formula; symmetry; case; functional; volume per atom [Å3/atom]; experimental value
TiMoSi4; Amm2, #38; -; SevenNet-l3i5 (machine-learned potential); 14.2; -
stannite Cu2ZnSnSe4; -; -1.2% biaxial strain parallel to (001); DFT-PBE; 23.7; unstrained Cu2ZnSnSe4 (I-42m): volume 22.93 Å³/atom (diffraction)
body-centered cubic Mo; -; -; EAM (force field); 15.6; volume 15.59 Å³/atom (diffraction)
WReSe4; P21/m, #11; P = 6 GPa; vdW-DF-cx; 18.9; -
Fe2Co4InPb; R-3m; -; DFT-PBE; 13.8; -
Sr2BiNbO6; P4/mmm, #123; -; DFT-PBE; 15.6; -
ZrTiO4; C2/m, #12; -; PET-MAD-S 1.6+D3(BJ) (machine-learned potential); 12.7; -
HfZr3Ti2N6; Amm2; +1.5% biaxial strain in the (001) plane; DFT (r2SCAN); 11.5; -
chalcopyrite CuGaSe2; -; P = 4 GPa; DFT-PBEsol; 20.5; CuGaSe2 (I-42d) at ambient pressure: volume 21.76 Å³/atom (293 K, diffraction)
PbCdS2; P3m1, #156; -; MACE-MPA-0 (machine-learned potential); 30.8; -
Zr10AlIn6Sn; P-31m; -; DFT-PBEsol; 21.3; -
V4CN3; Pm-3m, #221; -; GFN1-xTB (tight binding); 8.4; -
HgZnS2; P3m1, #156; -1% biaxial strain parallel to (11-20); DFT-PBEsol; 22.0; -
In3PSb2; I4/mmm, #139; -; DFT (r2SCAN); 25.9; -
FeCoSi4; P4/mmm, #123; -; DFT-PBE; 12.9; -
rhombohedral Sb; R-3m; +2% uniaxial strain along [11-20]; PET-OMAD-S (machine-learned potential); 30.0; unstrained Sb (R-3m): volume 30.20 Å³/atom (diffraction)